We ran PBEsol on CaCuFeGe2 (I-4m2) (remark: not the ground state) and found that its lattice constant a is 4.055 Å, its lattice constant c is 10.24 Å, its density is 6.012 g/cm³ and its mean distance to the nearest neighbour is 2.543 Å.

When CaFeCoC2 (I-4m2, #119) is calculated with PBEsol, the energy of formation is -0.2 eV per atom.

When GeSb2Te4 (R-3m) (+4.5% biaxial strain in the (0001) plane) is calculated with PBEsol, the density of states within about 0.2 eV of the Fermi level is 0.488 states/eV per atom and the mean in-plane stress, positive in tension is 1.534 GPa.

We ran HSE06 on K2MgCl2I2 (I4/mmm) (at 1 GPa) and found that its onset of strong absorption (10 per μm) is 6.088 eV, its reflectance at 589 nm is 8.066 %, its refractive index at 589 nm is 1.793, its extinction coefficient at 589 nm is 0.000, its refractive index at 193 nm is 2.379 and its extinction coefficient at 193 nm is 0.207.

When Rh2CuAl3 (P4/mmm, #123) is calculated with WC, the density of states within about 0.2 eV of the Fermi level is 0.242 states/eV per atom.

When SrAg2Te2 (I4/mmm) is calculated with MACE-MPA-0 (machine-learned potential), the lowest optical phonon at the zone centre (negative if imaginary) is 50.13 cm⁻¹.

When HfSc2Pt2Ag3 (Amm2) (at 5 GPa) is calculated with PBEsol, the density of states within about 0.2 eV of the Fermi level is 0.562 states/eV per atom.

We ran LDA on CdScPdNi (F-43m, #216) and found that its energy of formation is -0.5 eV per atom.

When MnFeCo2Ni6 (P21/m, #11) is calculated with r2SCAN, the volume is 11 Å³ per atom.

When FeRh2Pt3 (Cm, #8) (at the lattice parameters of FeCo2Pt3) is calculated with PBEsol, the net moment is 0.4 μB per atom.

When GeSiO4 (Cmmm) is calculated with rigid-ion Morse (force field), the bulk modulus is 295 GPa.

We ran PET-OMat-S (machine-learned potential) on Ru8Co (I4/mmm, #139) and found that its energy of formation is 0.5 eV per atom.

We ran r²SCAN+D3(BJ) on C10H10Br2N2 (P-1, #2) (at p = 4 GPa) (remark: doubtful: the cell isn't fully relaxed) and found that its mean electron mass is 1.75 electron masses.

We ran HSE06 on Ca4Au4Si3Ge (R3, #146) and found that its energy of formation is -0.6 eV per atom.

We ran PBEsol on FeCoNi2 (I4/mmm, #139) (+2.4% biaxial strain parallel to (001)) and found that its volume is 11 Å³ per atom.

We ran GW (G0W0@r²SCAN) on selenium (Se) (C2221, #20) (uniaxial strain ε = -2% along [010]) and found that its calculated band gap is 1.7 eV. Experiment gives unstrained Se (hexagonal selenium, P3121) a band gap of 1.8 eV (quoted experimental value).

We ran rigid-ion Morse (force field) on zinc silicate-V (Imma, #74) (-1.5% biaxial strain parallel to (001)) and found that its volume is 9 Å³ per atom. Experiment gives unstrained Zn2SiO4 (Imma) a volume of 9.90 Å³/atom (diffraction).

We ran r2SCAN on Na5AuAs2 (R-3m, #166) and found that its bulk modulus is 30 GPa.

When CuAsN2 (P1) is calculated with WC (remark: doubtful: it includes the strain energy of another functional's geometry), the energy of formation is 0.5 eV per atom.

When C7H5Br2NO2 (P-1, #2) is calculated with r²SCAN+D3(BJ)-ATM, the hole mass (harmonic mean over directions) is 2.851 m_e.

When HfMoZr4N6 (Pm, #6) (uniaxial strain ε = +1.2% along [001]) is calculated with r²SCAN+rVV10, the volume is 12 Å³ per atom.

When Fe3CoPt2 (C2/m) is calculated with rVV10, the density of states within about 0.2 eV of the Fermi level is 1.010 states/eV per atom, the spin polarisation near the Fermi level is -28.38 % and the largest spin moment on one atom is 2.679 μB.

We ran revTPSS on Pt3O8 (R-3, #148) and found that its density of states within about 0.4 eV of the Fermi level is 0.627 states/eV per atom.

We ran vdW-DF3-opt2 on TiPdGe (P-62m, #189) ([0001] axis strained by +2.4%, remaining dimensions unchanged) and found that its density of states within about 0.2 eV of the Fermi level is 0.573 states/eV per atom, its energy relative to the unstrained cell is 5.214 meV/atom and its uniaxial stress, positive in tension is 4.427 GPa.